[DFT-PBEsol] W3Mo5N8 (P-6m2), at 4 GPa: average volume per atom = 9.8 Å³/atom
[DFT-PBEsol] GaAgLa₂ (P4/mmm), at a pressure of 6 GPa: average volume per atom = 23.7 Å³/atom
[PET-MAD-S 1.6 (machine-learned potential)] LaCaNaCl₆ (P312): average volume per atom = 28.8 Å³/atom
[PET-OMat-S (machine-learned potential)] Si2GeN4 (P21/m), -1.2% biaxial strain in the (100) plane: average volume per atom = 11.1 Å³/atom
[PET-OMat-S (machine-learned potential)] Mo₂W₅ (Fmmm), +1.5% (001) biaxial strain: average volume per atom = 16.3 Å³/atom
[RPBE+U] TiHfZn₂O₆ (C2/m): average volume per atom = 13.2 Å³/atom
[DFT-PBEsol] SnCuAg₂ (Pmn2₁): average volume per atom = 16.8 Å³/atom
[DFT-PBE] CdSeO₃ (Pnma): average volume per atom = 14.4 Å³/atom; vs measured: volume = 13.43 Å³/atom (298 K, diffraction)
[DFT (LDA)] Ga₂SbAs (P-4m2), -1.5% (100) biaxial strain: average volume per atom = 24.4 Å³/atom
[DFT-r2SCAN] Ni₃Cu (Pm-3m), at a pressure of 8 GPa: average volume per atom = 10.3 Å³/atom
[DFT (LDA)] CuSnO2 (P4mm) (remark: doubtful: it relaxed to a cell whose proportions differ from the given one's by over 8%): average volume per atom = 13.6 Å³/atom
[DFT-PBE] Fe₅Sc (P6/mmm), at a pressure of 6 GPa: average volume per atom = 12.8 Å³/atom